DFT results

We ran MACE-MPA-0 (machine-learned potential) on AgCu2PO4 in I-42m and found that its V/N is 12 Å^3/atom. When TaFeNi2 in Amm2 is calculated with PET-OMat-S (machine-learned potential), the ΔH_f is -0.2 eV/atom. We ran M06-SX on ordered In2CS0.5Se0.5 in I-4 and found that its electron band mass is 0.10 m_0. We ran EAM (force field) on CuMoFe2Pt4 in P4/mmm (biaxially strained by +0.75% in the (001) plane) and found that its V/N is 14 Å^3/atom. We ran DFT-PBEsol on ordered PbZr0.5Ti0.5O3 in Pmm2 (+1.5% (001) biaxial strain, out-of-plane dimension fixed) (remark: doubtful) and found that its hole effective mass (harmonic mean over directions) is 0.556 m_0. When unstrained Zn2SiO4 (willemite, R-3) is measured, the band gap is 5.4 eV. We ran DFT-HSE06 on Zn2SiO4-V in Imma (+3% biaxial strain in the (001) plane) and found that its calculated bandgap energy is 4.1 eV. When ScRhPb in Pnma is calculated with DFT-PBEsol, the lowest zone-center optical phonon frequency (negative if imaginary) is 54.09 1/cm. When LaFeO3 (Pnma) is measured, the formation enthalpy is -1351 kJ/mol (compiled experimental thermochemistry). We ran MS-B86bl on LaFeO3 in Pnma (remark: doubtful: it includes the strain energy of another functional's geometry) and found that its ΔH_f is -2.3 eV/atom. We ran DFT-PBEsol on SrAu4Sb2 in R-3m and found that its V/N is 23 Å^3/atom. We ran DFT-PBEsol on Zr4Ti2MoBi in Amm2 and found that its N(E) within ~0.2 eV of E_F is 0.875 states/eV per atom, its Voigt–Reuss–Hill shear modulus is 33.58 GPa, its modulus of elasticity (Hill average) is 91.60 GPa, its Poisson's ratio (Voigt–Reuss–Hill average) is 0.364, its polycrystalline longitudinal sound velocity is 4.455 km s⁻¹ and its speed of sound (shear waves, polycrystal) is 2.060 km s⁻¹. Measurements on CuBr (F-43m) find a C11 of 43.5 GPa, a C12 of 34.9 GPa and a C44 of 14.7 GPa. We ran PET-MAD-S 1.6 (machine-learned potential) on zinc blende CuBr and found that its Voigt–Reuss–Hill shear modulus is 10.99 GPa, its modulus of elasticity (Hill average) is 30.82 GPa, its elastic constant C11 is 60.08 GPa, its elastic constant C12 is 48.91 GPa, its elastic constant C44 is 17.24 GPa and its Poisson's ratio (Voigt–Reuss–Hill average) is 0.402. We ran DFT-PBEsol on Ti3Si4C7 in R3m (biaxially strained by +0.8% in the (0001) plane) and found that its V/N is 12 Å^3/atom. When Ir5NiCu4 in P3m1 is calculated with optB88-vdW, the N(E) within ~0.2 eV of E_F is 1.074 states/eV per atom. When C12H10Br2CdN2O4 in P-1 (lattice parameters set to C12H10Cl2CdN2O4 values) is calculated with r2SCAN+D3(BJ) (remark: doubtful), the hole effective mass (harmonic mean over directions) is 1.150 m_0. We ran MACE-MPA-0 (machine-learned potential) on MnFeGe2 in P4/mmm (-2.25% biaxial strain in the (100) plane) and found that its V/N is 12 Å^3/atom. When BaZn2Si2O7 in Cmcm (+4.5% shear strain between [100] and [001]) is calculated with DFT-r2SCAN, the average nearest-neighbor distance ⟨d_NN⟩ is 1.759 Å, the minimum first-shell distance around Zn is 1.944 Å and the distance from zinc to the furthest atom in its first coordination sphere is 1.990 Å.